* ordered AlSi0.75Ge0.25P [Cm, monoclinic]: r²SCAN mean interatomic distance between silicon and its 4 nearest neighbouring atoms 2.381 Å, mean interatomic distance between germanium and its 4 nearest neighbouring atoms 2.384 Å
* Sc2TaPt3 [Immm]: PBEsol average volume per atom 17.9 A^3/atom
* MoRh2 [Cmcm, orthorhombic], lattice parameters set to MoPd2 values: WC average DOS within approximately ±0.2 eV of the Fermi level 0.991 states/eV per atom
* Ba2CdAs2 [Cmc21, orthorhombic]: MACE-MPA-0 (machine-learned potential) average volume per atom 33.5 A^3/atom [lab value: volume = 32.18 Å³/atom (150 K, diffraction)]
* BaMgGaSn2 [I-4m2, tetragonal]: PBEsol resistivity ρ at 300 K 54.6 micro-ohm cm
* Y2GeSe [R-3m]: WC calculated energy band gap 0.00 eV
* ordered Ba0.5Sr0.5ZnSi0.75Ge0.25 [I4mm, tetragonal]: LDA average volume per atom 22.9 A^3/atom
* Cs2SeI4 [I4/mmm, tetragonal], +3% (001) biaxial strain, out-of-plane dimension fixed: r²SCAN strain energy 4.416 meV/atom, average in-plane normal stress (+ tensile, − compressive) 0.403 GPa
* RbCsAg3AuSb2 [Cm, monoclinic]: r²SCAN (remark: without LO-TO splitting) highest phonon wavenumber at q = 0 (without LO–TO splitting) 240 cm⁻¹
* LaGdLu2Co4Si4 [Imm2, orthorhombic]: HISS (remark: doubtful: the cell isn't fully relaxed) average DOS within approximately ±0.4 eV of the Fermi level 0.290 states/eV per atom, spin polarisation of the electronic states near the Fermi level -4.43 %, largest local magnetic moment (spin contribution) 7.079 μB
* ordered ZnS0.5Se0.25Te0.25 [Pm, monoclinic], uniaxial strain ε = -0.8% along [100]: PBEsol (remark: doubtful) ε_∞ (isotropic average) 7.132, long-wavelength refractive index n_∞ averaged over polarisation directions 2.671
* MoZr2N [Immm]: LAK average DOS within approximately ±0.2 eV of the Fermi level 0.667 states/eV per atom, mean carrier speed at the Fermi energy 2.892 10⁵ m/s
* In2SeS [R3m]: PBEsol incompressibility 44 GPa
* Rb2HOCl [P21/m, monoclinic]: r²SCAN+D3(BJ)-ATM calculated energy band gap 4.28 eV
* CoNi [Pm-3m, cubic]: TM average volume per atom 10.7 A^3/atom
* MgGa2O4 [Cmcm]: PBE0-1/3 average volume per atom 9.2 A^3/atom
* MnTe [P42/mnm]: HSE06 (remark: not the ground state) net magnetization 2.50 μB/atom
* Bi2S3 [P21/m]: HSE06 (remark: doubtful: it relaxed to a cell whose proportions differ from the given one's by over 8%) lowest ω_opt(Γ) (< 0 if imaginary) 38.69 cm⁻¹
* TiNbWRu [Pmmm, orthorhombic]: r²SCAN+SOC average volume per atom 15.7 A^3/atom
* Ca4Cd [P-1, triclinic]: PBEsol average volume per atom 35.2 A^3/atom
* Ga2AlBN4 [P-42m, tetragonal]: PET-OMat-S (machine-learned potential) lowest ω_opt(Γ) (< 0 if imaginary) 191.8 cm⁻¹
* Ga3PSb2 [I-4m2, tetragonal]: HSE06 calculated energy band gap 0.77 eV
* ordered Sn0.5Ge0.5 [P3m1, trigonal], at 3 GPa: PBEsol lowest ω_opt(Γ) (< 0 if imaginary) 29.58 cm⁻¹
* AgYSSe [R3m, rhombohedral]: HSE06 calculated minimum direct band gap 3.194 eV